In the lab, Cu2MnIn (Fm-3m) shows a volume of 14.80 Å³/atom (diffraction). r²SCAN predicts that Cu2MnIn (Fm-3m) has a volume per atom of 14.7 Å^3/atom.